First-principles data

Within DFT-HSE06, wurtzite MgTe is found to have a volume per atom of 33.7 A^3/atom. Measurements on MgTe (P63mc) find a volume of 32.42 Å³/atom (diffraction).
Y₃Au₂Ag₃ (space group P6̄2m) (+1% [112̄0] uniaxial strain) was studied in DFT-r2SCAN, where its volume per atom equals 22.7 A^3/atom.
Ti₂RuNiBi₂ (space group I4̄2d) (biaxial ε_∥ = +1.6%, (001) plane) was studied in r2SCAN+SOC, where its volume per atom equals 19.6 A^3/atom.
Within DFT-PBEsol, La2Ni2O7 (space group Fd-3m) is found to have a volume per atom of 11.9 A^3/atom.
Within vdW-DF2, I (space group I4/mmm) is found to have a volume per atom of 45.0 A^3/atom. Experimentally, I (Cmce) has a volume of 41.15 Å³/atom (100 K, diffraction).
Within MACE-MPA-0+D3(BJ) (machine-learned potential), C₄H₆O₂ (space group Fdd2) (at a pressure of 8 GPa) (remark: doubtful: it relaxed to a cell whose proportions differ from the given one's by over 8%) is found to have a volume per atom of 7.3 A^3/atom.
Within DFT-PBEsol, Cs2CrF5 (space group P4/mmm) is found to have a volume per atom of 20.9 A^3/atom.
Within DFT-r2SCAN, Sc₃Ni₄Zn₂ (space group C2/m) is found to have a volume per atom of 14.6 A^3/atom.
Within PET-OMat-S (machine-learned potential), Nb₂O₅ (space group Pmma) is found to have a volume per atom of 13.1 A^3/atom. In experiments on Nb2O5 (C2/c), the volume is 11.91 Å³/atom (diffraction).
Within DFT (LDA), PbGe₃ (space group P4̄m2) is found to have a volume per atom of 26.1 A^3/atom.
Within MACE-MPA-0 (machine-learned potential), anatase-type ZrO₂ is found to have a volume per atom of 15.0 A^3/atom. In experiments on ZrO2 (P21/c), the volume is 11.74 Å³/atom (diffraction).
TiW₂Mo₄Al (space group R3̄m) (R3̄m-type order, 100% pairs of dissimilar atoms) was studied in EAM (force field), where its volume per atom equals 16.3 A^3/atom.
CdSn₄S₅ (space group I4/mmm) was studied in PET-MAD-S 1.6 (machine-learned potential), where its volume per atom equals 24.8 A^3/atom.
Within PET-OMat-S (machine-learned potential), NbMo₃ (space group Immm) is found to have a volume per atom of 16.4 A^3/atom.
Within TM, VRuCu₂ (space group P4/mmm) (remark: doubtful) is found to have a volume per atom of 12.4 A^3/atom.
Within r2SCAN+D3(BJ), α-CO (space group P213) (-1.2% uniaxial strain along [001]) is found to have a volume per atom of 19.9 A^3/atom.
Within DFT-r2SCAN, Mn₂CoZn (space group F4̄3m) (remark: not the ground state) is found to have a volume per atom of 12.9 A^3/atom.
Within DFT-r2SCAN, Cd2Hg3Se2TeS2 (space group Pm) (at 3 GPa) is found to have a volume per atom of 27.3 A^3/atom.
SrOsFeO₆ (space group P3̄1m) was studied in SevenNet-l3i5 (machine-learned potential) (remark: not the ground state), where its volume per atom equals 14.1 A^3/atom.
Within EAM (force field), W₂CoPt₉ (space group P4/mmm) is found to have a volume per atom of 15.2 A^3/atom.
Within DFT-r2SCAN, L12 Pt₃Ag (space group Pm3̄m) (-0.5% [110] uniaxial strain) is found to have a volume per atom of 15.6 A^3/atom. In the lab, unstrained Pt3Ag (Pm-3m) shows a volume of 14.83 Å³/atom (diffraction).
Within DFT-PBEsol, Zr4PtIn2Ga (space group P4mm) is found to have a volume per atom of 19.6 A^3/atom.
Within r2SCAN+rVV10, C2H3P (space group Cmc21) is found to have a volume per atom of 12.9 A^3/atom.
Sc₂InGaN₄ (space group Ima2) (at a pressure of 2.5 GPa) was studied in DFT-PBEsol, where its volume per atom equals 13.5 A^3/atom.